Computed values

At the AMSET without the carriers' screening of phonons (r2SCAN's bands fitted to HSE06's, with spin-orbit coupling) level, Cd2Ge2AsP3 in C2, no. 5 shows an electron mobility at 300 K (AMSET) of 2701 cm2/V·s, an AMSET power factor at 300 K and optimal electron doping of 8.2 μW/(cm K²), a thermoelectric power from AMSET for 10¹⁹ electrons/cm³ at 300 K of -72 μV K⁻¹, a ZT at optimal n-type doping (T = 300 K, assumed κ_L) of 0.21, a second-best-axis μ_n at 300 K computed with AMSET of 2546 cm2/V·s and a 1/τ_POP (electrons, pure crystal, 300 K) of 6.0 per ps.
At the DFT (r2SCAN) level, Tl3FeCl5 in I4/mcm, no. 140 shows a calculated density of 5.48 g/cc, a ΔE vs. competing phases of 6 meV per atom and a cohesive energy per atom of 3.10 eV atom⁻¹.
At the time-dependent r2SCAN level, ScAl2B6 in P6/mmm shows an energy of the dominant peak in the electron energy-loss spectrum from time-dependent DFT of 22.0 eV.
At the BSE on r2SCAN level, YScO3 in Pnma shows a linear dichroism in O K-edge XAS of 1.18 Mb and a BSE core-exciton binding energy of the first O K-edge peak of 1.1 eV.
According to DFT (r2SCAN), GaAlP2 in P-4m2, no. 115 has a r2SCAN Boltzmann-transport lattice thermal conductivity κ_l along the best-conducting direction at 300 K of 57.21 W m-1 K-1.
According to DFT (r2SCAN), CaTiPd6 in P4/mmm, no. 123 has a bulk elastic modulus of 138 GPa.
According to phonons at Γ and the response to a field (r2SCAN+rVV10), Sc2SeS2 in Immm, no. 71 has a static dielectric constant used in AMSET of 18.3 and an effective PO phonon energy ħω_PO of 43 meV.
At the DFT (r2SCAN) level, PaRu2Ga in P4/mmm, no. 123 shows a volume per atom of 16.6 Å³ per atom.
At the DD-r2SCANH with spin-orbit coupling level, HgZn2Te3 in Imm2, no. 44 shows a calculated band gap of 1.23 eV.
At the rev-vdW-DF2 level, CsNO3 (cesium nitrate) in Pmmn, no. 59 shows a ΔH_f of -1.12 eV atom⁻¹. Measurements on CsNO3 (P31) find a formation enthalpy of -506 kJ/mol (298 K).
At the r2SCAN0 level, Al9Si2O16(BO3) in Pmn2_1, no. 31 shows a calculated minimum direct energy gap of 8.23 eV, a calculated density of 3.14 g/cc and a ΔE vs. competing phases of 14 meV per atom.
At the DFT (r2SCAN) level, the (110) surface of Ca3Mg4In4 in Immm shows a γ_surf of 0.76 J/m2.
According to DFT (PBEsol), Y2Ge5 in Pmmn, no. 59 has a calculated density of 6.33 g/cc, a ΔE vs. competing phases of 5 meV per atom and a DOS at the Fermi level of 0.37 per eV per atom.
At the DFT (r2SCAN) level, CaZrN2 in R-3m, no. 166 shows an a-axis lattice thermal conductivity at 300 K (r2SCAN, phonon BTE) of 14.70 W m-1 K-1, a lattice thermal conductivity along the b axis at 300 K (BTE, r2SCAN) of 14.70 W m-1 K-1, a c-axis lattice thermal conductivity at 300 K from the Boltzmann transport equation with r2SCAN of 8.65 W m-1 K-1, a phonon MFP at 50% of cumulative κ_L at 300 K from the Boltzmann transport equation with r2SCAN of 21.0 nm, a mean κ_lat at 300 K with no phonon–isotope scattering (r2SCAN phonon BTE) of 13.00 W m-1 K-1 and a 4-phonon to total scattering rate ratio for heat-carrying modes (phonon BTE, r2SCAN, 300 K) of 8.2 %.
According to Boltzmann equation in the hybrid HSE06, ZnO (zinc oxide) has a coherence fraction κ_C/κ_L at 300 K (HSE06, BTE) of 0.16 %, a κ_L,max/κ_L,min (HSE06, 300 K) of 1.05, a HSE06 lattice thermal conductivity along the least conductive direction at 300 K of 55.77 W m-1 K-1, a mode-averaged phonon linewidth normalized by frequency at 300 K with the HSE06 hybrid functional of 0.9 % and a HSE06-BTE ⟨κ_l⟩ at 300 K of 56.70 W m-1 K-1. When it is measured, the thermal conductivity is 60 W/(m K) (ceramic, 298 K, 0.5% porosity).
At the Boltzmann equation in r2SCAN+U level, SrCaMn(PO4)2 in P-1 (remark: without scattering by spins) shows a κ_lat anisotropy ratio (max/min) at 300 K from BTE calculations using r2SCAN with a Hubbard U correction of 1.26, a smallest principal value of the lattice thermal conductivity tensor at 300 K from the Boltzmann transport equation with r²SCAN+U of 1.58 W m-1 K-1 and an average κ_lat (r2SCAN+U, 300 K) of 1.78 W m-1 K-1.
At the Boltzmann equation in r2SCAN+rVV10 level, half-Heusler HfPtSn (temperature: 300, grain: 20) shows an average κ_L at 300 K (BTE, r2SCAN) of 18.42 W m-1 K-1, a worst-direction phonon thermal conductivity k_ph at 300 K (Boltzmann transport, r2SCAN) of 18.42 W m-1 K-1, a κ_L,max/κ_L,min at 300 K (r2SCAN, BTE) of 1.00, an average frequency-normalised phonon linewidth at 300 K (Boltzmann transport, r2SCAN) of 0.30 %, a r2SCAN BTE coherent share of κ_lat at 300 K of 0.00 % and a r²SCAN+rVV10 κ_l,avg at T = 300 K and grain size d = 20 nm of 5.256 W m-1 K-1. When it is measured, the thermal conductivity is 14.9 W/(m K) (half-Heusler, 298 K).
At the r2SCAN+rVV10 level, Li3Cd2In3 in Immm, no. 71 shows a modulus of rigidity of 20 GPa and a Young's modulus of 52 GPa.
At the DD-r2SCANH level, monazite-type praseodymium orthovanadate (remark: 4f levels left out) shows a calculated band gap of 6.06 eV. Experimentally, PrVO4 (I41/amd) has a band gap of 3.06 eV (optical absorption).
At the G0W0@r2SCAN (with r2SCAN's spin-orbit coupling added) level, Cd2TeSe in P-4m2 shows a calculated direct QP gap minus fundamental QP gap (G_0W_0, SOC included) of 0.00 eV.
According to Boltzmann equation in PBEsol, Ag2CdGeS4 in Pna2_1, no. 33 (temperature: 300) has an average lattice thermal conductivity at 300 K from the Boltzmann transport equation (PBEsol) of 0.69 W m-1 K-1, a lowest directional κ_L at 300 K from the PBEsol phonon Boltzmann transport equation of 0.60 W m-1 K-1, a PBEsol-BTE phonon thermal conductivity anisotropy factor (maximum/minimum) at T = 300 K of 1.29, a phonon ⟨Γ/ω⟩ at 300 K (PBEsol, BTE) of 4.04 % and a κ_C/(κ_P + κ_C) at T = 300 K (PBEsol phonon BTE) of 21.09 %.
At the r2SCANh level, MgHgSe2 in Pmn21 shows a ΔH_f of -0.89 eV atom⁻¹.
According to DFT (r2SCAN), the (102) face of PtSi3P2 in P1, no. 1 (remark: may be polar) has a γ_surf of 1.33 J/m2.
According to r2SCAN+rVV10, Rb2Nb3Cl9 in C2/m has a magnetization M of 0.00 μB/atom.
At the perturbation theory (r2SCAN) level, KInTe2 in I4/mcm, no. 140 shows a high-frequency dielectric constant used as input to AMSET of 6.9.
According to hybrid DFT (HSE06), chalcopyrite magnesium germanium phosphide (temperature: 100) has a maximum directional lattice thermal conductivity κ_lat at T = 100 K (BTE with HSE06 force constants) of 118.37 W m-1 K-1, an isotropic average of κ_l at 100 K in the absence of isotopic disorder (HSE06 Boltzmann transport calculation) of 141.76 W m-1 K-1, a fractional four-phonon scattering rate Γ_4/Γ_tot of heat-carrying phonons at 100 K from the HSE06 Boltzmann transport equation (BTE) of 1.1 %, a mean free path above which phonons carry half of the heat at 100 K (Boltzmann transport, HSE06) of 1746.1 nm, a BTE-calculated a-axis lattice thermal conductivity κ_L at T = 100 K at the HSE06 level of 105.36 W m-1 K-1 and a phononic thermal conductivity κ_ph parallel to the crystallographic b axis at 100 K from the BTE at the HSE06 level of 105.36 W m-1 K-1.
At the TASK level, InGaO3 II shows a calculated smallest vertical gap minus fundamental gap at the TASK level of 0.22 eV.
At the r2SCAN+rVV10 level, the (105) face of Hf3TiO8 in I-42m, no. 121 shows a γ_surf of 1.77 J/m2.
According to DFT (r2SCAN), La3Cu2 in R-3 (remark: the magnetic order is undecided) has a maximum magnetic moment on an individual atom of 0.11 μB, a magnetisation μ_0M of 0.06 T and an unsigned degree of spin polarisation at E_F of 2 %.
At the DFT (r2SCAN) level, FeIr5 in Cmmm shows a volume per atom of 13.9 Å³ per atom.
According to DFT (r2SCAN), the (210) surface of WGe2 in Pnma has a workfunction of 4.62 eV.
At the DFT (r2SCAN) level, YB4 (yttrium tetraboride) in P4/mbm, no. 127 shows a ΔH_f of -0.66 eV atom⁻¹. Measurements on it find a formation enthalpy of -261.7 kJ/mol (UB4 type, 298 K, reaction calorimetry with Pt).